Computed values

DFT (r2SCAN) gives TaSiN3 (#194) a density of 8.18 g/cm³, an energy above competing phases of 311 meV/atom, a cohesive energy of 6.36 eV/atom and a states at Fermi level of 0.04 per eV per atom.
r2SCAN+rVV10 predicts that BiAs (#166) has a net moment of 0.00 μB per atom.
DFT (r2SCAN) gives La2Ge2VN5 (#81) a volume of 15.8 Å³ per atom.
r2SCAN+rVV10 predicts that the MgAlBO4 (010) surface (#62) has a surface energy of 1.71 J/m².
DFT (r2SCAN) gives the Pt2Al3Si (101) surface (#129) a work function of 4.44 eV.
r2SCAN+rVV10 gives Sc3MgPtP5 (#11) a net moment of 0.00 μB per atom.
DFT (r2SCAN) gives TiTa7Fe4Ir6Sn8 (#25) a shear modulus of 80 GPa and a Young's modulus of 210 GPa.
r2SCAN+rVV10 predicts that TiPt3Sb5 (#1) has a largest atomic moment of 0.28 μB, a magnetisation of 0.00 T, a size of the spin polarisation at Fermi level of 0.00 % and a lead of parallel spins over the best other order of -6 meV per magnetic atom.
DFT (r2SCAN) predicts that FeCo2Ga4 (#123) has a net moment of 0.02 μB per atom.
r2SCAN+rVV10 gives YIF8 (#2) a volume of 13.8 Å³ per atom.
r2SCAN+rVV10 predicts that ZrAs2O5 (#60) has an energy of formation of -2.17 eV per atom.
DFT (r2SCAN) predicts that MgHf2Ta2C2 (#164) has a volume of 16.0 Å³ per atom.
DFT (r2SCAN) predicts that the BeB9O13(OH)3 (100) surface (#1) has a surface energy of 0.49 J/m².
hybrid DFT (HSE06) gives AgNi3Fe2O4(BO3)2 (#55) a volume of 9.8 Å³ per atom.
hybrid DFT (HSE06) gives V2O5 (#5) a calculated least direct gap of 2.49 eV. Experiment gives V2O5 (Pmmn) a smallest direct gap of 2.3 eV (powder, diffuse reflectance).
DFT (r2SCAN) predicts that (NO2)Zr2(AsO4)F6 (#109) has a net moment of 0.00 μB per atom.
r2SCAN+rVV10 gives B4CN4 (#164) a shear modulus of 103 GPa and a Young's modulus of 251 GPa.
DFT (r2SCAN) gives Ti2SiN4 (#62) a density of 4.13 g/cm³, an energy above competing phases of 162 meV/atom and a cohesive energy of 6.14 eV/atom.
r2SCAN+rVV10 gives Pb3ZrO5 (P21/c) a net moment of 0.00 μB per atom.
DFT (r2SCAN) gives the (10-10) surface of Fr3(TeO3)I (P3) (remark: perhaps lowered by a distortion) a surface energy of 0.21 J/m².
DFT (r2SCAN) predicts that Ti5Co8Rh2In5 (#87) has a bulk modulus of 155 GPa.
a fit to the RPA's screening (on r2SCAN's bands) gives AlPO4 (#65) an inverse range of the screening of 1.57 Å⁻¹.
DFT (r2SCAN) predicts that B2S (P-3m1) has a density of 2.94 g/cm³, an energy above competing phases of 476 meV/atom, a cohesive energy of 5.04 eV/atom and a states at Fermi level of 0.18 per eV per atom.
DFT (r2SCAN) gives Fe3Sn (#221) a density of 8.49 g/cm³, an energy above competing phases of 92 meV/atom, a cohesive energy of 4.22 eV/atom and a states at Fermi level of 0.39 per eV per atom.